Compound & Space group & Case & experiment & Functional & Remark & Result \\
\hline
CsCl-type nickel monosilicide & - & - & - & r2SCAN & - & D(E) averaged from about 0.2 eV below to about 0.2 eV above E_F 0.238 states/eV per atom; Fermi velocity averaged over the Fermi surface 7.142 10⁵ m/s; relative energy E_rel (reference: P213 structure) 129.7 meV per atom \\
PdPtSbBi & P3m1, No. 156 & - & - & MS2 & - & D(E) averaged from about 0.2 eV below to about 0.2 eV above E_F 0.549 states/eV per atom; Fermi velocity averaged over the Fermi surface 7.013 10⁵ m/s \\
CaTi2Pb2 & P4/nmm, No. 129 & - & - & PBE & - & D(E) averaged from about 0.2 eV below to about 0.2 eV above E_F 1.663 states/eV per atom \\
SnWS3Se & P3m1, No. 156 & - & - & PBEsol & - & D(E) averaged from about 0.2 eV below to about 0.2 eV above E_F 0.213 states/eV per atom \\
WReSe4 & P-6m2, No. 187 & pressure: 2 GPa & - & PBE+D3(BJ) & - & D(E) averaged from about 0.2 eV below to about 0.2 eV above E_F 0.527 states/eV per atom \\
Nb3S5Te & - & nanosheet & - & WC & - & D(E) averaged from about 0.2 eV below to about 0.2 eV above E_F 0.879 states/eV per atom \\
orthorhombic chromium monoboride & - & - & - & revPBE & - & D(E) averaged from about 0.2 eV below to about 0.2 eV above E_F 0.662 states/eV per atom; Fermi velocity averaged over the Fermi surface 3.412 10⁵ m/s \\
CaGeCO & P3m1 & - & - & rSCAN & - & D(E) averaged from about 0.2 eV below to about 0.2 eV above E_F 0.925 states/eV per atom; Fermi velocity averaged over the Fermi surface 1.716 10⁵ m/s \\
TbAs & Fm-3m & +1% uniaxial strain along [110] & unstrained TbAs (Fm-3m): ordered moment 7.7 μB (powder, for Tb, neutron diffraction) & PBEsol & - & D(E) averaged from about 0.2 eV below to about 0.2 eV above E_F 3.026 states/eV per atom; Fermi velocity averaged over the Fermi surface 0.478 10⁵ m/s; degree of spin polarisation around E_F -95.64 %; maximum local spin moment 5.799 μ_B; strain energy 0.668 meV per atom; σ_uniaxial (tensile > 0) 1.028 GPa \\
BaSrTiNbO6 & F-43m, No. 216 & - & - & PBE & - & D(E) averaged from about 0.2 eV below to about 0.2 eV above E_F 0.206 states/eV per atom \\
PdNi3GeSi3 & Pm & at 16 GPa & - & PBEsol & - & D(E) averaged from about 0.2 eV below to about 0.2 eV above E_F 0.294 states/eV per atom \\
Co3Sn2S2 & R-3m, No. 166 & under biaxial strain of -3% in the (11-20) plane & unstrained Co3Sn2S2 (rhombohedral shandite, R-3m): ordered moment 0.3 μB (for Co, earlier transport measurements as cited) & PBEsol & - & D(E) averaged from about 0.2 eV below to about 0.2 eV above E_F 0.481 states/eV per atom; degree of spin polarisation around E_F 23.44 %; maximum local spin moment 0.339 μ_B; strain energy 21.33 meV per atom; average in-plane stress (tensile positive) -7.663 GPa \\
WTeO3Se3 & Cmm2, No. 35 & - & - & r2SCAN+rVV10 & - & D(E) averaged from about 0.2 eV below to about 0.2 eV above E_F 0.581 states/eV per atom \\
PtAl5 & P4/mmm & - & - & PBE & - & D(E) averaged from about 0.2 eV below to about 0.2 eV above E_F 0.383 states/eV per atom; direction-averaged Drude plasma frequency 7.469 eV; free-carrier plasma energy in the ab plane 8.226 eV; intraband plasma frequency ω_p (E ∥ c) 5.660 eV; directionally averaged resistivity–mean free path product 8.798 10⁻¹⁶ Ω m²; basal-plane ρλ 7.485 10⁻¹⁶ Ω m² \\
strontium copper tellurate & I4/mmm, No. 139 & in the unit cell of Ba2CuTeO6 & unstrained Sr2CuTeO6 (I4/m): ordered moment 0.69 μB (for Cu, at 1.5 K, by neutron diffraction) & r2SCAN+rVV10 & - & D(E) averaged from about 0.2 eV below to about 0.2 eV above E_F 0.063 states/eV per atom; degree of spin polarisation around E_F -100 %; maximum local spin moment 0.693 μ_B \\
Cd4SnSeTe4 & P4mm, No. 99 & in the unit cell of Pb4SnSeTe4 & - & LAK & doubtful & D(E) averaged from about 0.2 eV below to about 0.2 eV above E_F 0.373 states/eV per atom \\
Si5C & I-4m2, No. 119 & ε_[001] = -1%, uniaxial & - & GFN1-xTB (tight binding) & - & D(E) averaged from about 0.2 eV below to about 0.2 eV above E_F 0.059 states/eV per atom; strain energy 0.612 meV per atom; σ_uniaxial (tensile > 0) -1.094 GPa \\
AgIn & P-6m2, No. 187 & under biaxial strain of -2% in the (11-20) plane & - & LDA (VWN) & - & D(E) averaged from about 0.2 eV below to about 0.2 eV above E_F 0.299 states/eV per atom; Fermi velocity averaged over the Fermi surface 10.97 10⁵ m/s \\
WAl & Imma, No. 74 & - & - & revPBE & - & D(E) averaged from about 0.2 eV below to about 0.2 eV above E_F 0.561 states/eV per atom \\
In4Sb3N & P-43m & - & - & AM05 & - & D(E) averaged from about 0.2 eV below to about 0.2 eV above E_F 0.336 states/eV per atom \\
1T-titanium diselenide & - & - & - & PBE & - & D(E) averaged from about 0.2 eV below to about 0.2 eV above E_F 0.291 states/eV per atom; Fermi velocity averaged over the Fermi surface 3.465 10⁵ m/s \\
CoCu & Pm-3m & - & - & PW91 & - & D(E) averaged from about 0.2 eV below to about 0.2 eV above E_F 0.849 states/eV per atom; Fermi velocity averaged over the Fermi surface 3.302 10⁵ m/s; degree of spin polarisation around E_F -68.50 %; maximum local spin moment 1.425 μ_B \\
Hf5Co4Ni & P4/mmm, No. 123 & +3% biaxial strain parallel to (001), zero out-of-plane strain & - & PBEsol & - & D(E) averaged from about 0.2 eV below to about 0.2 eV above E_F 1.058 states/eV per atom; degree of spin polarisation around E_F -14.97 %; maximum local spin moment 0.837 μ_B; average in-plane stress (tensile positive) 9.998 GPa \\
gallium bismuthide & R-3m, No. 166 & - & - & PBEsol & - & D(E) averaged from about 0.2 eV below to about 0.2 eV above E_F 0.529 states/eV per atom \\
CrCoAs & P-62m, No. 189 & - & - & r2SCAN & not the ground state & D(E) averaged from about 0.2 eV below to about 0.2 eV above E_F 0.519 states/eV per atom; degree of spin polarisation around E_F 23.28 %; maximum local spin moment 3.105 μ_B \\
HfZrPt6B & P4mm, No. 99 & - & - & PBEsol & - & D(E) averaged from about 0.2 eV below to about 0.2 eV above E_F 0.303 states/eV per atom \\
B2 PtMn & - & pressure: 10 GPa & PtMn (P4/mmm) at ambient pressure: ordered moment 4.3 μB (powder, for Mn, 295 K, neutron diffraction) & LAK & - & D(E) averaged from about 0.2 eV below to about 0.2 eV above E_F 0.484 states/eV per atom; degree of spin polarisation around E_F -47.40 %; maximum local spin moment 4.047 μ_B \\
ZrPtSi2 & Pmn2_1, No. 31 & under biaxial strain of -1.5% in the (001) plane & - & PBEsol & - & D(E) averaged from about 0.2 eV below to about 0.2 eV above E_F 0.284 states/eV per atom; strain energy 6.533 meV per atom; average in-plane stress (tensile positive) -4.482 GPa \\
Nb4AsP3 & C2, No. 5 & under biaxial strain of +1.6% in the (001) plane & - & r2SCAN & - & D(E) averaged from about 0.2 eV below to about 0.2 eV above E_F 0.125 states/eV per atom; strain energy 10.20 meV per atom; average in-plane stress (tensile positive) 6.292 GPa \\
AgAl3 & P4/mmm, No. 123 & - & - & PW91 & - & D(E) averaged from about 0.2 eV below to about 0.2 eV above E_F 0.362 states/eV per atom \\
AuCu I & - & under biaxial strain of +2% in the (001) plane & - & r2SCAN+D4 & - & D(E) averaged from about 0.2 eV below to about 0.2 eV above E_F 0.293 states/eV per atom; Fermi velocity averaged over the Fermi surface 12.22 10⁵ m/s \\
RuCoIrSi6 & I4mm, No. 107 & - & - & PBE & - & D(E) averaged from about 0.2 eV below to about 0.2 eV above E_F 0.435 states/eV per atom \\